Calculated properties

With DFT (r2SCAN), we obtain for the Sr-Ca-Pt-Ga compound SrCaPt$_2$Ga (No. 44) (biaxially strained by -1% in the (010) plane) a lattice constant a of 4.202 angstrom, a cell length b of 5.752 angstrom, a unit-cell edge length c of 9.151 angstrom, a crystal density of 8.822 g/cm^3, an average nearest-neighbour interatomic distance of 2.772 angstrom and a minimum first-shell coordination distance d$_{min}$ of Ca of 3.084 angstrom.

With DFT (PBEsol), we obtain for TlHBr2 (I4/mcm) a static relative permittivity of 20.

Calculations on Na$_2$Li$_2$SnO$_4$ (sodium lithium tin oxide) (No. 12) with CAM-B3LYP yield a calculated direct band gap of 6.874 eV.

With DFT (PBEsol), we obtain for 2H-ScCuO$_2$ a κ$_l$,avg (300 K) of 16.92 W/mK, a lattice contribution to the thermal conductivity normal to the c axis at 300 K of 14.91 W/mK, a c-axis phonon thermal conductivity κ$_{ph}$ at T = 300 K of 20.96 W/mK and a mean phonon thermal conductivity κ$_{ph}$ at 300 K, excluding phonon-isotope scattering of 17.20 W/mK.

Calculations on copper(II) molybdate-III (biaxially strained by -1.5% in the (010) plane) with DFT (r2SCAN) (remark: not the ground state) yield a V/N of 11 Å³/atom. When unstrained CuMoO4 (P-1) is measured, the volume is 11.13 Å³/atom (diffraction).

Calculations on HgB$_2$C$_8$N$_8$ (No. 164) (biaxially strained by +3% in the (0001) plane) with HSE06+BSE yield a binding energy of the lowest Q = 0 exciton of 2.182 eV, a first bright exciton energy E$_X$ of 5.495 eV and a BSE refractive index at 589 nm of 1.621.

With hybrid DFT (HSE06), we obtain for the Pd-In-Zn compound PdIn$_3$Zn$_4$ (No. 123) a calculated band-gap energy of 0.0 eV.

Calculations on the Ba-Pt-Zn compound BaPtZn (No. 194) ([11$\bar{2}$0] axis strained uniaxially by +2%) with DFT (r2SCAN) yield a lattice constant a of 4.417 angstrom, a unit-cell edge length c of 9.151 angstrom, a crystal density of 8.414 g/cm^3, an average nearest-neighbour interatomic distance of 2.835 angstrom, a minimum first-shell coordination distance d$_{min}$ of Pt of 2.564 angstrom and a longest center-to-vertex distance in the Pt coordination polyhedron of 2.574 angstrom.

Calculations on Sc$_2$S$_2$Se (No. 71) with TASK yield an average electron effective mass of 0.58 m_0.

Calculations on ordered AlGe$_{0.5}$Si$_{0.5}$ (No. 8) with DFT-LDA yield an enthalpy of formation of 0.1 eV atom⁻¹.

Calculations on hcp iridium (No. 194) (biaxially strained by +1.2% in the (11$\bar{2}$0) plane) with optB88-vdW (remark: without LO-TO splitting) yield an ω$_{max}$(Γ) of 171 1/cm.

Calculations on barium trisulfide (No. 41) with hybrid DFT (HSE06) yield a minimum optical phonon frequency ω$_{min}$ at the Γ point (imaginary modes negative) of 38.90 1/cm.

Calculations on the Zr-W-Fe compound ZrWFe$_2$ (No. 123) with PBEsol+DMFT yield a maximum dynamically screened moment of a d shell in the paramagnetic state of 0.964 μB, a largest instantaneous d-shell magnetic moment of 1.936 μB and a ratio of the quasiparticle effective mass to the band mass of 2.304.

Calculations on TiPb2S3Se3 (P3m1) with rVV10 (remark: without LO-TO splitting) yield an ω$_{max}$(Γ) of 257 1/cm.

With DFT (r2SCAN), we obtain for Ca$_2$TeO (No. 123) a V/N of 25 Å³/atom.

Calculations on MgSc2O (R-3m) with hybrid DFT (HSE06) yield a calculated band-gap energy of 0.0 eV.